Computed values

Crystal & Symmetry & System & Functional & Remark & Result & measured \\
\hline
AlB₃N₄ & P6̄m2, no. 187 & - & rVV10 & - & E_form -0.67 eV/atom & - \\
lutetium scandium nickel antimonide (LuScNi₂Sb₂) & R3m, no. 160 & - & GGA-PBE & doubtful: the gap is so narrow that the bands may be inverted & electron effective mass 0.77 m0 & - \\
ordered In₀.₆Al₀.₂Ga₀.₂P & Cm, no. 8 & (010) surface plane, 6.0 Å thin film & r2SCAN+rVV10 & - & calculated E_gap 0.88 eV & - \\
rutile-type ZrO₂ & - & (001) surface plane, 6.5 Å thin film & MACE-MPA-0 (machine-learned potential) & - & surface energy σ 1.21 J m⁻² & ZrO2 (monoclinic, P21/c): mean surface energy 3.4 J/m² (surface enthalpy, anhydrous surface, averaged over facets, calorimetry on nanoparticles) \\
TiNbCN & R3m, no. 160 & neutral Nb-site vacancy, 28-atom host supercell, chemical potentials taken from the elemental phases & r²SCAN & - & defect formation energy 3.19 eV & - \\
Cu & - & (110) surface plane, 3.8 Å thin film & revPBE & - & work function φ 3.93 eV & work function 4.5 eV (single crystal, (110) face, angle-resolved photoemission) \\
La₃Si₃Sb & P6̄m2, no. 187 & Sn-for-Sb substitution, site fraction 1/4 & r²SCAN & - & D(E) averaged from about 0.4 eV below to about 0.4 eV above E_F 0.426 states/eV per atom & - \\
Ti₂CN & R3̄m, no. 166 & - & GGA-PBE & - & D(E) averaged from about 0.4 eV below to about 0.4 eV above E_F 0.322 states/eV per atom & - \\
WGeSi & I4mm, no. 107 & (110) surface plane, 6.9 Å thin film & GGA-PBEsol & - & surface energy σ 2.21 J m⁻² & - \\
lanthanum ruthenium cadmium boride (LaRu₂Cd₂B) & P4/mmm, no. 123 & Ag-for-Ru substitution, site fraction 1/8 & GGA-PBEsol & - & cell parameter a 4.263 Å; lattice parameter c 5.980 Å; mean dopant–neighbour distance over the 2 closest atoms 2.243 Å; ΔV/V (per-atom volumes) 1.088 % & - \\
Al5InP6 & Cm & - & PET-OMAD-S+D3(BJ) (machine-learned potential) & without LO-TO splitting & maximum zone-center phonon frequency (no LO-TO splitting) 453 1/cm & - \\
Zr2N & P42/mnm & (001) surface, 6.6 Å film & r²SCAN & - & surface energy σ 2.32 J m⁻² & - \\
Th2SiGe & Pmc21 & - & r²SCAN & - & D(E) averaged from about 0.2 eV below to about 0.2 eV above E_F 0.470 states/eV per atom & - \\
SnPtS₂Se₂ & Pm, no. 6 & two-dimensional crystal, 3L & LDA & - & calculated E_g (direct) 0.777 eV & - \\
ordered W₀.₅Mo₀.₅PAs & Cm, no. 8 & - & GGA-PBEsol & - & cell parameter a 11.43 Å; lattice constant b 3.194 Å; lattice parameter c 5.129 Å & - \\
ordered Zr₀.₅Ti₀.₅SiGe & P2, no. 3 & - & GGA-PBEsol & - & mean atomic volume 15.9 Å³ per atom & - \\
4H-CdI₂ & - & two-dimensional crystal, 2L & LDA & - & conduction band minimum below the vacuum level 4.15 eV & - \\
intermetallic CoCuAl₄ & P4/mmm, no. 123 & - & GGA-PBEsol & - & D(E) averaged from about 0.4 eV below to about 0.4 eV above E_F 0.455 states/eV per atom & - \\
intermetallic BaTl₂ & P6₃/mmc, no. 194 & (101̄1) surface plane, 8.0 Å thin film & GGA-PBEsol & - & D(E) averaged from about 0.2 eV below to about 0.2 eV above E_F 0.741 states/eV per atom & - \\
molybdenum rhenium sulfide (MoReS₄) & Cm, no. 8 & two-dimensional crystal, layer number N = 1 & PBE+D3(BJ) & - & work function φ 4.53 eV & - \\
intermetallic AuCuSn₂ & P6̄m2, no. 187 & neutral Cu antisite on the Sn site (next to 3 Au and 3 Cu), 32-atom host supercell, chemical potentials taken from the elemental phases & GGA-PBE & doubtful & defect formation energy 1.13 eV & - \\
V₂SbTeS & P2₁/m, no. 11 & Fe-for-vanadium substitution (6-fold site), x_Fe = 25% & GGA-PBEsol & doubtful & cell spin magnetic moment 1.769 μB; maximum spin magnetic moment on a single atom 0.925 μB & - \\
lithium cadmium phosphide (Li₄CdP₂) & R3̄m, no. 166 & - & r²SCAN & - & electron effective mass 0.54 m0 & - \\
scandium aluminum oxide (ScAlO₃) & R32, no. 155 & - & LDA & - & mean atomic volume 9.8 Å³ per atom & ScAlO3 (Pnma): volume 9.30 Å³/atom (283 K, diffraction) \\